First-principles data

Formula	Space group	experiment	Method	Longitudinal sound speed [km/s]	Transverse sound speed c_T [km/s]	Debye temperature θ_D [K]
θ-Fe₄Al₁₃	-	-	r²SCAN+D3	7.52	4.54	619
phenacite-type lithium molybdate	-	-	BLYP	4.82	2.58	352
ZnWO4	P2/c	-	AM05	5.19	2.51	373
B2 TiFe	-	Debye temperature = 529 K (CsCl type, Mossbauer lattice temperature from 78-295 K slope, bare Fe atom mass assumed, 57Fe Mossbauer recoil-free fraction)	r²SCAN+D3	7.37	4.19	593
Cr2AlC MAX phase	P63/mmc	longitudinal speed of sound = 7550 m/s (211 MAX phase), transverse speed of sound = 4770 m/s (211 MAX phase), Debye temperature = 644 K (211 MAX phase, from elastic constants)	optB86b-vdW	8.18	5.00	739
Nb2CAs MAX phase	P63/mmc	Debye temperature = 520 K (211 MAX phase, calorimetric)	vdW-DF2	6.41	3.70	488
Mg2Pb	Fm-3m	Debye temperature = 275 K (from elastic constants, from measured elastic constants)	r²SCAN+rVV10	4.04	2.49	275
half-Heusler MnNiSb	-	Debye temperature = 312 K (bulk, from wave vector dependent scattering, inelastic neutron scattering)	BEEF-vdW	4.62	2.50	319
B2 cesium chloride	-	longitudinal speed of sound = 2.82 km/s (CsCl type, 286 K, Hill average from single-crystal constants, ultrasonic pulse), transverse speed of sound = 1.594 km/s (CsCl type, 286 K, Hill average from single-crystal constants, ultrasonic pulse), Debye temperature = 159 K (CsCl structure, 298 K, from elastic constants, from room-temperature elastic constants)	vdW-DF-cx	2.88	1.71	173
rhombohedral antimony(III) telluride	-	longitudinal speed of sound = 2900 m/s (bulk reference value), transverse speed of sound = 1.75 km/s (polycrystal, 300 K, resonant ultrasound), Debye temperature = 162 K	BEEF-vdW	2.06	1.31	112
spinel LiTi₂O₄	-	Debye temperature = 657 K (normal spinel, ceramic, calorimetric, specific heat)	PBE	7.77	4.31	645
rock-salt silver bromide	Fm3̄m	longitudinal speed of sound = 3.06 km/s (low temperature, LA phonon velocity near zone centre), Debye temperature = 144 K (298 K, calorimetric, room temperature fit)	LDA	3.34	1.31	154
ZnTe	F-43m	longitudinal speed of sound = 3.8 km/s (298 K), Debye temperature = 223 K (zincblende, from elastic constants, low-temperature limit)	r2SCAN	3.85	2.12	228
shandite Co₃Sn₂S₂	-	-	r²SCAN+D4	5.26	2.98	396
In4Se3	Pnnm	longitudinal speed of sound = 3.15 km/s (polycrystal, ultrasonic measurement), transverse speed of sound = 1.81 km/s (polycrystal, ultrasonic measurement), Debye temperature = 198 K (from elastic constants, ultrasonic pulse-echo)	PBE	2.75	1.57	166
LaCoGe₃	I4mm	-	vdW-DF2	4.19	2.34	280
spinel cadmium chromium selenide	-	Debye temperature = 360 K (spinel, 90 K)	LDA	4.44	2.11	255
A15 vanadium-gallium	-	Debye temperature = 310 K (A15, calorimetric)	optB86b-vdW	5.39	1.53	218
hcp Y	P63/mmc	longitudinal speed of sound = 4280 m/s (α), transverse speed of sound = 2.38 km/s (293 K), Debye temperature = 214 K (approximate value)	revPBE	4.10	2.43	247
rock-salt potassium chloride	-	longitudinal speed of sound = 3.88 km/s (sylvite, isotropic polycrystal average), transverse speed of sound = 2.17 km/s (from the shear modulus and density), Debye temperature = 227 K (from elastic constants at ordinary temperatures)	revPBE	3.64	2.12	212
A15 V₃Ir	-	Debye temperature = 445 K (A15)	vdW-DF3-opt2	6.24	3.42	476
Li₂Pd₃B	P4₃32	Debye temperature = 228 K (calorimetric, specific heat)	r2SCAN	4.79	2.08	293
platinum diarsenide	Pa3̄	Debye temperature = 325 K (approximate)	revTPSS	5.02	2.90	364
Ti3AlC2	P63/mmc	longitudinal speed of sound = 8.88 km/s (polycrystal, ultrasonic pulse-echo), transverse speed of sound = 5.44 km/s (polycrystal, ultrasonic pulse-echo), Debye temperature = 758 K (polycrystal, from elastic constants, ultrasonic pulse-echo)	RPBE	8.72	5.45	759